Task: estimate the DFT-PBEsol result for the CrMoN4V2(11-20) surface [P3m1] (6.8 Å film).
Answer: computed E_g 0.0 eV

Task: estimate the DFT-HSE06 result for the (010) surface of Hg3SeTe2 [Imm2] (13.6 Å film).
Answer: EA 4.6 eV

Task: estimate the optB88-vdW result for the Ge2Nb3(100) surface [P4/mbm] (6.8 Å film) (remark: doubtful: it includes the strain energy of another functional's geometry).
Answer: γ_surf 2.1 J m-2

Task: estimate the vdW-DF-cx result for an atomically thin sheet of Br4KOOs [C2/m] (1 layer).
Answer: energy of cleavage 0.4 J m-2

Q: What does PET-OMat-S (machine-learned potential) give for AgAu2GaSc4 [R-3m]?
A: The polycrystalline shear modulus in the Voigt-Reuss-Hill approximation is 33.12 GPa, the modulus of elasticity (Hill average) is 88.47 GPa, the single-crystal elastic constant C11 is 144.2 GPa, the single-crystal elastic constant C12 is 66.98 GPa, the single-crystal elastic constant C13 is 58.03 GPa and the single-crystal elastic constant C33 is 153.3 GPa.

Task: estimate the DFT-r2SCAN result for neutral antisite scandium on the palladium sublattice (12-fold site) in Pd5SSc [P4/mmm] (28-atom cell, from the pure elements).
Answer: E_f 0.3 eV

Q: What does DFT-PBEsol give for MgMnPd6 [I4mm]?
A: The single-crystal elastic constant C13 is 142.4 GPa, the single-crystal elastic constant C33 is 205.4 GPa, the single-crystal elastic constant C44 is 89.81 GPa, the max. atomic spin moment m_s is 3.921 Bohr magnetons, the isotropic Poisson ratio (VRH) is 0.341 and the v_L (polycrystal) is 4.885 km/s.

Task: estimate the DFT-PBEsol result for a nickel atom occupying an iron lattice site in FePt2Ti [P4/mmm] (1 in 8) (remark: doubtful).
Answer: ΔE_sub -0.2 eV

Task: estimate the PET-OMAD-S (machine-learned potential) result for Hf2S6Ti [P-31m] (remark: doubtful: it includes the strain energy of another functional's geometry).
Answer: heat of formation -1.5 eV/atom

Task: estimate the rVV10 result for a sheet of LaAt3 [Cmcm] (2 layers).
Answer: average electron effective mass 1.21 m₀

Task: estimate the DFT-HSE06 result for BaMg2S3 [Immm].
Answer: atomic volume 23 Å^3/atom

Q: What does HSEsol give for a (110) film of MgTiCuIn (about 11 Å thick)?
A: The computed E_g is 0.0 eV.

Task: estimate the EAM (force field) result for Ag9Au3Mg2Pd2 [Amm2].
Answer: aggregate shear-wave velocity V_S 1.631 km/s and elastic-constant Debye temperature T_D 212.3 K

Task: estimate the DFT-HSE06 result for Ag4GeMg2Se8Sn [C2].
Answer: hole effective mass m_h* harmonically averaged over directions 0.405 m₀ and median optical excitation energy 5.553 eV

Task: estimate the r2SCAN0 result for a neutral vacancy on the tantalum sublattice (site 1 of 2) in K2NaO9Ta3 [P-3m1] (45-atom cell) (remark: doubtful: the k-mesh, or the interpolation on it, may be too coarse).
Answer: computed electronic gap between occupied and empty levels 0.682 eV

Task: estimate the HSEsol result for the Fr2Se(110) surface [Fm-3m] (14.9 Å film).
Answer: ionization potential (IP) 3.5 eV

Q: What does PET-OMat-S (machine-learned potential) give for a silicon atom occupying an aluminum lattice site (site 1 of 4) in Al6As5Sb [Pmm2] (1 in 12)?
A: The ΔE_sub is 1.3 eV.

Q: What does DFT-HSE06 give for an arsenic atom occupying a tellurium lattice site in CdS2Te2Zn3 [P-4m2] (1 in 8)?
A: The computed max. energy gap near E_F is 1.412 eV and the computed electronic gap between occupied and empty levels is 0.000 eV.

Q: What does DSH give for a germanium atom occupying a molybdenum lattice site in alpha-MoO3 [Pnma] (25% Ge) (remark: doubtful)?
A: The computed max. energy gap near E_F is 2.929 eV.
In the lab, undoped MoO3 (orthorhombic alpha-MoO3, Pnma) shows a band gap of 3.2 eV.

Task: estimate the SOGGA result for a sheet of Cu2Bi2O2SSe [P4mm] (2 layers) (remark: doubtful).
Answer: vacuum work function 6.0 eV

Task: estimate the MS1 result for Sc8Y [I4/mmm] (remark: doubtful: it includes the strain energy of another functional's geometry).
Answer: heat of formation 0.1 eV/atom

Task: estimate the DFT-PBEsol result for the AgCuLa2(010) surface [Pmn21] (22.4 Å film).
Answer: vacuum work function 2.6 eV

Task: estimate the DFT-r2SCAN result for a neutral native germanium interstitial in Ca6GeO8 [Fm-3m] (30-atom cell).
Answer: displacement d_max of the most displaced host atom 0.655 Å

Task: estimate the PET-OMat-S (machine-learned potential) result for Cd2Mn3PdTi2 [Fmmm].
Answer: heat of formation 0.0 eV/atom